Crystal & Symmetry & System & Method & Remark & Result & measured \\
\hline
Fe$_3$Co$_2$Pd & Cmmm, no. 65 & (100) facet, film 8.0 angstroms in thickness & DFT-PBE & - & work function 4.71 eV & - \\
ordered Sn$_{0.5}$Ge$_{0.5}$ & F-43m, no. 216 & (110) facet, film thickness: 4.3 Å, termination: H & DFT (LDA) & - & CBM depth below vacuum 3.64 eV & - \\
TaAsBr & R3m & sheet, 2 layers & PBE+D3(BJ) & - & DOS within ~0.2 eV of E$_F$ 1.001 states/eV per atom & - \\
CdCuGe & Ima2, no. 46 & As atom occupying a Ge lattice site (AsGe), substituted fraction x = 1/8 & DFT-PBEsol & - & DOS within ~0.4 eV of E$_F$ 0.346 states/eV per atom & - \\
NbVO$_5$ & P2/m, no. 10 & - & DFT-r2SCAN & - & density 3.500 g/cc; unit cell dimension a 5.106 Å; cell length b 3.399 Å; unit-cell parameter c 12.24 Å; cell angle beta (conventional cell) 91.66 °; mean interatomic distance between niobium and its 5 nearest neighbouring atoms 1.931 Å & - \\
orthorhombic magnesium germanium nitride & Pna2$_1$, no. 33 & - & DFT-PBE & - & cell volume per atom 12.1 Å^3/atom & - \\
Nb$_3$WSi$_8$ & Immm, no. 71 & - & DFT-PBE & - & E$_{form}$ -0.43 eV per atom & - \\
CsRbPtCl$_6$ & F-43m, no. 216 & - & RPBE & - & v$_t$ (polycrystal) 1.288 km/s; Debye temperature derived from elastic moduli 134.6 K & - \\
AgP$_2$SbSe$_6$ & C2, no. 5 & - & r2SCAN+D3(BJ) & doubtful & hole effective mass (harmonic mean over directions) 1.231 m_0 & - \\
Y$_3$Sc$_2$InN$_6$ & Pmm2, no. 25 & - & PET-OMAD-S (machine-learned potential) & - & G$_{VRH}$ 107.0 GPa; VRH-averaged elastic modulus E 265.8 GPa & - \\
PtPdSe$_4$ & P2/m, no. 10 & neutral H interstitial (H$_{\mathrm{i}}$), 24-atom simulation cell, with respect to the elemental phases & DFT-r2SCAN & doubtful: it includes the strain energy of another functional's geometry & formation energy 0.66 eV & - \\
tetragonal hafnium(IV) oxide & - & (100) facet, film 5.3 angstroms in thickness & HSE06@PBE & - & computed band gap E$_g$ 4.24 eV & bulk HfO2 (amorphous): band gap 5.7 eV (electron energy loss spectroscopy) \\
La$_6$In$_2$CO & P4/mmm, no. 123 & Ba atom occupying a La lattice site (BaLa) (next to 2 C), 16.7% Ba substitution & DFT-PBE & - & DOS within ~0.4 eV of E$_F$ 0.703 states/eV per atom & - \\
MgZnSnSe$_4$ & I-4, no. 82 & - & DFT-PBEsol & - & unit cell dimension a 5.772 Å; unit-cell parameter c 11.11 Å & - \\
ordered Ga$_{0.5}$Al$_{0.5}$As$_{0.5}$Sb$_{0.5}$ & P3m1, no. 156 & - & MACE-MPA-0 (machine-learned potential) & - & single-crystal elastic constant C44 24.59 GPa & - \\
ordered CdS$_{0.5}$Se$_{0.5}$ & P3m1, no. 156 & (11-20) facet, film 6.4 angstroms in thickness & PBE+D3(BJ) & doubtful: it includes the strain energy of another functional's geometry & surface energy σ 0.46 J/m² & - \\
Mn$_3$Ge & Pm-3m, no. 221 & - & AM05 & - & DOS within ~0.2 eV of E$_F$ 1.139 states/eV per atom; electron spin polarization in an energy window around E$_F$ 61.18 %; largest single-site spin moment (m$_{max}$) 1.657 μB & ordered moment 0.87 μB (powder, for Mn, saturation magnetisation per Mn) \\
MgHg$_2$Te$_3$ & I-4m2, no. 119 & (100) facet, film 9.2 angstroms in thickness & DFT-PBEsol & - & computed direct band gap 1.014 eV & - \\
lithium metaniobate & C2/m, no. 12 & - & DFT-PBEsol & - & mean interatomic distance between niobium and its 6 nearest neighbouring atoms 1.986 Å & - \\
Ga$_6$N$_5$P & Cm, no. 8 & - & GFN1-xTB (tight binding) & - & bulk elastic modulus 86 GPa & - \\
ordered Hf$_{0.5}$Ti$_{0.5}$N & P4/mmm, no. 123 & - & DFT-r2SCAN & - & cell volume per atom 10.7 Å^3/atom & - \\
ordered Mg$_2$Sn$_{0.5}$Si$_{0.5}$O$_4$ & F-43m, no. 216 & neutral Sn on the Mg site (SnMg), 28-atom simulation cell, with respect to the elemental phases & PET-OMat-S (machine-learned potential) & - & formation energy 5.10 eV & - \\
chromium(IV) oxide & - & (001)-oriented film, thickness t ≈ 7 Å & DFT-PBE & - & CBM depth below vacuum 6.44 eV & - \\
G-phase Hf$_6$Ni$_{16}$Ge$_7$ & - & In atom occupying a Ge lattice site (InGe) (site 2 of 2), substituted fraction x = 1/7 & DFT-PBE & - & DOS within ~0.4 eV of E$_F$ 0.617 states/eV per atom & - \\